crystal	symmetry	system	functional	remark	result	measured
skippenite (Bi$_{2}$Se$_{2}$Te)	#166	C atom occupying a Se lattice site, 1 in 14	DSH	doubtful: a hybrid seldom loses a moment, so this one has probably kept a false state from its start	calculated largest energy gap near the Fermi level 0.557 eV; total magnetic moment per cell 0.000 Bohr magnetons; largest local spin magnetic moment μ$_{spin}$ 0.399 Bohr magnetons	undoped Bi2Se2Te (alloy, R-3m): band gap 0.25 eV (ARPES at 10-80 K)
D024 ZrPt3	P63/mmc	(0001) surface, 6.9 Å film	HSE	doubtful: it includes the strain energy of another functional's geometry	surface energy 2.06 J/m2	-
TiCu$_{4}$ZnAl$_{2}$	#123	Li atom occupying a Zn lattice site, 1 in 4	r²SCAN+SOC	-	DOS near E$_{F}$ (about ±0.4 eV) 0.366 states/eV per atom	-
Ga$_{3}$Al$_{3}$P$_{5}$Sb	#8	Ge atom occupying an Al lattice site (site 1 of 3), 1 in 9	MS2	doubtful: it includes the strain energy of another functional's geometry	ΔE$_{sub}$ 2.40 eV	-
MgLa3Al	-	(001) film, about 11 Å thick ({110} on the underlying tetragonal axes)	HSEsol	-	electron work function 3.26 eV	-
VTi$_{3}$C$_{3}$N (11$\bar{2}$0)	#160	6.0 Å film	r²SCAN	-	avg. NN distance r$_{NN}$ 1.979 angstrom; slab thickness between the outermost nuclei 4.557 angstrom; minimum distance between any two atoms 1.892 angstrom	-
Pt$_{2}$Ni (001)	#139	11.0 Å film	HSEsol	doubtful: it includes the strain energy of another functional's geometry	surface energy 2.05 J/m2	-
Hf3S3Se2Te	Cm	-	HSE	-	calculated bandgap 0.57 eV	-